[DFT (r2SCAN)] cubic SnWO4: mean atomic volume = 16.6 Å3/atom [measured: SnWO4 (Pnna): volume 13.65 Å³/atom (diffraction)]
[r2SCAN+rVV10] CsSc(SO4)2 (P-3m1, no. 164): mean atomic volume = 16.6 Å3/atom
[DFT (r2SCAN)] Pd4P (Pm, no. 6): mean atomic volume = 14.8 Å3/atom
[DFT (r2SCAN)] Cu2Al2TeSe3 (C2, no. 5): mean atomic volume = 23.0 Å3/atom